1. Ga6Ba4O13 (space group Iba2): HSE06 complexity factor of the electrons in HSE06 1, electron mass in HSE06, in the lightest direction 0.39 mₑ, electron mass in HSE06, in the heaviest direction 0.42 mₑ, least vertical distance from the electrons' band to the next, near its edge, in HSE06 1.28 eV, assured complexity factor of the electrons in HSE06 1, assured density-of-states mass of the electrons in HSE06 0.39 mₑ
2. CoLaSi (space group P4/nmm): r²SCAN+rVV10 elongation of the equilibrium shape 1, flatness of the equilibrium shape 2.57, share of the equilibrium shape on its main form of face 52 %, mean surface energy of the equilibrium shape 0.99 J/m², formation energy of a 5 nm particle -0.462 eV per atom, sphericity of the equilibrium shape 0.80
3. Zr4GaCa23O32 (space group Cm): r²SCAN0 (remark: the magnetic order is undecided) largest atomic moment 0.16 μB, magnetisation 0.01 T
4. AlAsO4 (space group Cmmm): r²SCAN volume 9 Å³/atom; vs lab value: AlAsO4 (P3121): volume 13.63 Å³/atom (293 K, diffraction)